Calculated properties

| Formula | Symmetry | Case | Method | Remark | Result | measured |
|---|---|---|---|---|---|---|
| Nb | Im-3m | - | LDA | - | near-Fermi-level density of states (DOS, window half-width ≈ 0.2 eV) 1.451 states/eV per atom; average v_F 5.832 10⁵ m/s | - |
| L12 Pt3Sn | Pm-3m | - | r²SCAN | - | near-Fermi-level density of states (DOS, window half-width ≈ 0.2 eV) 0.269 states/eV per atom; average v_F 3.274 10⁵ m/s | - |
| Ag1 Al1 O6 Zr2 | #123 | using the AgAlTi2O6 cell parameters | PBEsol | doubtful: the average over energy may be far from the value at the Fermi level itself, and can even change the other way | near-Fermi-level density of states (DOS, window half-width ≈ 0.2 eV) 0.169 states/eV per atom | - |
| Nb1 Re1 S2 Se2 | #156 | - | optB88-vdW | - | near-Fermi-level density of states (DOS, window half-width ≈ 0.2 eV) 0.785 states/eV per atom | - |
| As1 Ga1 In1 N1 | #160 | - | PBEsol | - | near-Fermi-level density of states (DOS, window half-width ≈ 0.2 eV) 0.106 states/eV per atom | - |
| W4MoCAs4 | P3m1 | - | PBEsol | - | near-Fermi-level density of states (DOS, window half-width ≈ 0.2 eV) 0.480 states/eV per atom | - |
| CuGaSSe | P3m1 | - | PBE+D3(BJ) | - | near-Fermi-level density of states (DOS, window half-width ≈ 0.2 eV) 0.233 states/eV per atom; average v_F 2.360 10⁵ m/s | - |
| Mn2 P1 | #189 | ferromagnetic | PBEsol | doubtful: the average over energy may be far from the value at the Fermi level itself, and can even change the other way | near-Fermi-level density of states (DOS, window half-width ≈ 0.2 eV) 0.882 states/eV per atom | - |
| Bi1 Cr1 O3 | #99 | - | PBE | not the ground state; doubtful | near-Fermi-level density of states (DOS, window half-width ≈ 0.2 eV) 0.069 states/eV per atom; near-E_F spin polarization 80.53 %; largest local spin magnetic moment μ_spin 2.274 μB | Bi1 Cr1 O3 (C2/c): ordered moment = 2.55 μB (for Cr, by neutron diffraction) |
| C2 Ge2 Pb1 Si3 | #156 | at a pressure of 6 GPa | rev-vdW-DF2 | - | near-Fermi-level density of states (DOS, window half-width ≈ 0.2 eV) 0.182 states/eV per atom | - |
| Al1 Fe1 Pt1 Rh1 | #47 | at a pressure of 1.5 GPa | optB88-vdW | - | near-Fermi-level density of states (DOS, window half-width ≈ 0.2 eV) 0.798 states/eV per atom; average v_F 2.815 10⁵ m/s; near-E_F spin polarization -73.41 %; largest local spin magnetic moment μ_spin 3.009 μB | - |
| Ni3 Pd1 Sn4 | #6 | +2% (100) biaxial strain | LDA | - | near-Fermi-level density of states (DOS, window half-width ≈ 0.2 eV) 0.304 states/eV per atom; average of the two in-plane principal stresses (tension taken as positive) 1.519 GPa | - |
| C1 Si1 Ta1 Zr1 | #160 | at a pressure of 3 GPa | LAK | - | near-Fermi-level density of states (DOS, window half-width ≈ 0.2 eV) 0.569 states/eV per atom; average v_F 4.614 10⁵ m/s | - |
| δ-ZrH2 | #225 | - | r²SCAN | - | near-Fermi-level density of states (DOS, window half-width ≈ 0.2 eV) 0.442 states/eV per atom; average v_F 2.674 10⁵ m/s | - |
| N2 Pd1 Ti1 | #194 | - | revPBE | doubtful | near-Fermi-level density of states (DOS, window half-width ≈ 0.2 eV) 0.411 states/eV per atom | - |
| N4 Ta2 W1 Zr1 | #65 | at a pressure of 3 GPa | r²SCAN | - | near-Fermi-level density of states (DOS, window half-width ≈ 0.2 eV) 0.396 states/eV per atom | - |